Ca9B2C4Cl8 (Cmcm): theory against experiment

### Volume
| source | value | notes |
|---|---|---|
| r2SCAN meta-GGA | 20.49 Å³/atom | calculated |
| expt. | 20.50 Å³/atom | diffraction |